Within r2SCAN+rVV10, Hg4S3Se (C2/m) is found to have a theoretical band gap of 0.00 eV. ordered Ge$_{0.25}$Si$_{0.75}$O$_{2}$ (Fmm2) (3 GPa) was studied in r2SCAN meta-GGA, where its lattice constant a equals 5.299 Å, its lattice constant b equals 12.61 Å, its lattice constant c equals 12.86 Å, its density equals 2.202 g/cm³, its mean distance to the nearest neighbour equals 1.603 Å and its shortest distance from Si to its first shell of neighbours equals 1.584 Å. ordered Sn$_{0.5}$Si$_{0.5}$C (P$\bar{4}$m2) was studied in DFT (PBE), where its lowest optical phonon at the zone centre (negative if imaginary) equals 230.8 cm⁻¹ and its mean electronic relative permittivity equals 8.553. Li$_{2}$Zn$_{2}$PAs (R3m) (+3.6% (0001) biaxial strain) was studied in HSE06@PBE, where its theoretical smallest direct gap equals 1.273 eV. Within AM05, Fe$_{4}$CoNi$_{2}$ (R$\bar{3}$m) is found to have a net magnetic moment of 1.98 μB/atom. Within DFT (PBE), Hf2TiMoSi2 (P21/m) is found to have a volume of 17.0 Å³/atom. Within PBE+D3, BaS (P63/mmc) (+2.4% uniaxial strain along [1-100], other dimensions held) is found to have a lowest optical phonon at the zone centre (negative if imaginary) of 44.67 cm⁻¹. Within DFT (PBE), YbMg$_{2}$Bi$_{2}$ (P$\bar{3}$m1) (-2.4% (0001) biaxial strain) is found to have a strain normal to the (0001) plane of 1.613 %. ZrAgGe (I4/mmm) was studied in PET-OMat-S (machine-learned potential), where its bulk modulus equals 108 GPa. Within DFT (PBE), Sc$_{2}$SbFeO$_{6}$ (Cm) is found to have a net magnetic moment of 0.50 μB/atom. Within SCAN, Sc$_{3}$In$_{2}$Al$_{3}$N$_{8}$ (Cm) (remark: doubtful) is found to have a mean electron effective mass of 1.36 m_e. TiNiCuAl (P4mm) (+2.4% biaxial (001) strain at constant perpendicular cell length) was studied in DFT (PBE), where its mean Fermi velocity equals 3.552 10⁵ m/s, its spin polarisation near the Fermi level equals 20.83 %, its largest spin moment on one atom equals 0.315 μB, its energy relative to the unstrained cell equals 11.68 meV/atom and its mean in-plane stress, positive in tension equals 6.268 GPa. InZn$_{4}$As$_{3}$ (P4/mmm) was studied in PET-OMAD-S (machine-learned potential), where its elastic constant C44 equals 7.55 GPa, its Poisson's ratio (Hill average) equals 0.364, its longitudinal speed of sound in a polycrystal equals 3.264 km/s, its transverse speed of sound in a polycrystal equals 1.510 km/s and its elastic Debye temperature equals 186.9 K. When CaMnBi2 (P4/nmm) is measured, the ordered moment is 3.73 μB (for Mn, at 10 K, by neutron diffraction, on a powder). Within PW91, CaMnBi2 (P4/nmm) is found to have a density of states within about 0.2 eV of the Fermi level of 0.308 states/eV per atom and a largest spin moment on one atom of 3.994 μB. PbSbAsO6 (P312) (-1% biaxial strain in the (0001) plane) was studied in HSE06@PBE, where its theoretical band gap equals 3.29 eV. CdPbSSe (R3m) (+1% (11$\bar{2}$0) biaxial strain) was studied in PET-OMAD-S (machine-learned potential), where its volume equals 24.1 Å³/atom. spinel MgGa2O4 (Fd-3m) (-3% biaxial strain in the (001) plane) was studied in GFN1-xTB (tight binding), where its volume equals 10.8 Å³/atom. Within DFT (PBEsol), PdPt$_{3}$Si$_{4}$ (I4mm) (remark: doubtful: it includes the strain energy of another functional's geometry) is found to have a formation energy of -0.63 eV/atom. CaSrHf2O6 (P4/mmm) was studied in MACE-MPA-0 (machine-learned potential), where its bulk modulus equals 167 GPa. TiSn$_{3}$S$_{4}$Se$_{4}$ (C2/m) (+1.2% strain applied along the [001] axis) was studied in r2SCAN meta-GGA, where its longest distance from S to its first shell of neighbours equals 2.604 Å and its mean transverse strain equals -0.288 %. Within DFT (PBE), AuAg$_{2}$Cd (P3m1) is found to have a volume of 18.7 Å³/atom. TiSbSe$_{2}$Te$_{2}$ (Pm) was studied in optB88-vdW (remark: doubtful: it relaxed to a cell whose proportions differ from the given one's by over 8%), where its volume equals 29.0 Å³/atom. Al4TeSe2S (P3m1) was studied in r2SCAN+D3(BJ), where its elastic constant C33 equals 31.63 GPa, its elastic constant C44 equals 8.51 GPa and its Poisson's ratio (Hill average) equals 0.240. ordered AlP$_{0.75}$As$_{0.25}$ (Amm2) was studied in optB88-vdW, where its volume equals 21.9 Å³/atom.